HSEsol predicts that a sheet of Ga4Te2SeS has a calculated maximum gap around the Fermi energy of 2.232 eV and a calculated energy gap between occupied and unoccupied states of 2.232 eV.

DFT-HSE06 gives Ta substituting for Hf in HfZrO4 (I41md) (1 in 4) a calculated maximum gap around the Fermi energy of 4.132 eV, a calculated energy gap between occupied and unoccupied states of 1.217 eV and a total magnetic moment per cell of 1 μB.

DFT-HSE06 predicts that a Pb_V center in Br6Cs2V (Fm-3m) (substituted fraction x = 1/4) (remark: doubtful) has a calculated maximum gap around the Fermi energy of 1.430 eV and a calculated energy gap between occupied and unoccupied states of 1.430 eV.

DFT-HSE06 gives a neutral Zn vacancy in MgCd2ZnTe4 (Pmm2) (32-atom cell) a calculated maximum gap around the Fermi energy of 1.960 eV.

DFT-HSE06 predicts that Al6BP7 (R3m) has a calculated maximum gap around the Fermi energy of 1.856 eV and a calculated energy gap between occupied and unoccupied states of 1.856 eV.

DFT-r2SCAN gives a B_Ge center in Cu2GeO4 (C2/c) (substituted fraction x = 1/4) a calculated maximum gap around the Fermi energy of 0.578 eV and a calculated energy gap between occupied and unoccupied states of 0.000 eV.

DFT-HSE06 gives a Pb_Sb center in stephanite (Ag5S4Sb) (substituted fraction x = 1/4) a calculated maximum gap around the Fermi energy of 1.397 eV. Experimentally, undoped Ag5S4Sb (stephanite, Cmc21) has a band gap of 1.62 eV (powder, diffuse reflectance spectroscopy).

WC predicts that a neutral As-on-Mn antisite (site 1 of 2) in LiMnAsO5 (P-1) (32-atom cell) has a calculated maximum gap around the Fermi energy of 0.748 eV and a calculated energy gap between occupied and unoccupied states of 0.000 eV.

DFT-HSE06 predicts that a H_i[0] center in O4RhSb (I4_1md) (supercell size: 24 atoms) has a calculated maximum gap around the Fermi energy of 1.450 eV and a calculated energy gap between occupied and unoccupied states of 0.000 eV.

DFT-HSE06 predicts that a Ga_Ni center in a sheet of F6NiSn2 (substituted fraction x = 1/4) has a calculated maximum gap around the Fermi energy of 3.523 eV, a calculated energy gap between occupied and unoccupied states of 0.067 eV, a total magnetic moment per cell of 5 μB and a largest local magnetic moment (spin contribution) of 1.562 μB.

HISS predicts that a Vac_Cd[0] center (next to 2 S and 2 Se) in Cd4S3Se (P-4m2) (supercell size: 32 atoms) (remark: doubtful: the moment doesn't fit the electron count, so bands are partly filled on this k-mesh) has a calculated maximum gap around the Fermi energy of 1.536 eV, a calculated energy gap between occupied and unoccupied states of 0.000 eV, a total magnetic moment per cell of 1.25 μB and a largest local magnetic moment (spin contribution) of 0.393 μB.

DFT-HSE06 gives Sc4N2Se3 (C2/m) a calculated maximum gap around the Fermi energy of 2.245 eV and a calculated energy gap between occupied and unoccupied states of 2.245 eV.

DD-r²SCANH predicts that a Zn_Sn center in cassiterite (O2Sn) (substituted fraction x = 1/8) has a calculated maximum gap around the Fermi energy of 2.444 eV, a calculated energy gap between occupied and unoccupied states of 0.761 eV, a total magnetic moment per cell of 2 μB and a largest local magnetic moment (spin contribution) of 0.309 μB. In experiments on O2Sn (P42/mnm), the band gap is 3.5 eV (n-type electrode).

DFT-HSE06 predicts that a Bi_As center in AsCdPSi (I2_12_12_1) (25% Bi doping) has a calculated maximum gap around the Fermi energy of 1.412 eV and a calculated energy gap between occupied and unoccupied states of 1.412 eV.

DFT-HSE06 predicts that GaIn3Sb4 (P-4m2) has a calculated maximum gap around the Fermi energy of 0.298 eV and a calculated energy gap between occupied and unoccupied states of 0.298 eV.

mBEEF predicts that CdO4U (R-3m) has a calculated maximum gap around the Fermi energy of 2.118 eV and a calculated energy gap between occupied and unoccupied states of 2.118 eV.

DFT-HSE06 gives an In_Si center in Cu2SSe2Si (Cmc2_1) (substituted fraction x = 1/6) a calculated maximum gap around the Fermi energy of 1.661 eV and a calculated energy gap between occupied and unoccupied states of 0.000 eV.

DFT-HSE06 gives As substituting for Se in Fr2PdSe2 (Immm) (1 in 14) a calculated maximum gap around the Fermi energy of 0.899 eV, a calculated energy gap between occupied and unoccupied states of 0.899 eV, a total magnetic moment per cell of 1 μB and a largest local magnetic moment (spin contribution) of 0.357 μB.

DFT-HSE06 predicts that As substituting for P in MgCrP2O7 (C2) (12.5% As) has a calculated maximum gap around the Fermi energy of 3.974 eV, a calculated energy gap between occupied and unoccupied states of 3.974 eV, a total magnetic moment per cell of 16 μB and a largest local magnetic moment (spin contribution) of 3.404 μB.

DFT-HSE06 predicts that a Vac_Y[0] center in K2SbTe4Y (P2/m) (supercell size: 32 atoms) has a calculated maximum gap around the Fermi energy of 1.361 eV, a calculated energy gap between occupied and unoccupied states of 0.000 eV and a largest local magnetic moment (spin contribution) of 0.200 μB.

DFT-HSE06 gives a Mn_Cu center in AlCu2Se4Tl (I-42m) (substituted fraction x = 1/8) (remark: doubtful: the moment doesn't fit the electron count, so bands are partly filled on this k-mesh) a calculated maximum gap around the Fermi energy of 0.593 eV, a calculated energy gap between occupied and unoccupied states of 0.000 eV, a total magnetic moment per cell of 5.25 μB and a largest local magnetic moment (spin contribution) of 4.465 μB.

r²SCANh+SOC predicts that Lu substituting for Sc (site 2 of 3) in Sc3In2Al3N8 (P3m1) (16.7% Lu) has a calculated maximum gap around the Fermi energy of 2.221 eV and a calculated energy gap between occupied and unoccupied states of 2.221 eV.

r²SCAN+D3(BJ) gives a Vac_O[0] center (site 1 of 6) in MgO8Sn3Zn (Cm) (supercell size: 26 atoms) a calculated maximum gap around the Fermi energy of 1.921 eV and a calculated energy gap between occupied and unoccupied states of 1.921 eV.

Hartree-Fock predicts that CMgO3 (P321) has a calculated maximum gap around the Fermi energy of 16.58 eV and a calculated energy gap between occupied and unoccupied states of 16.58 eV.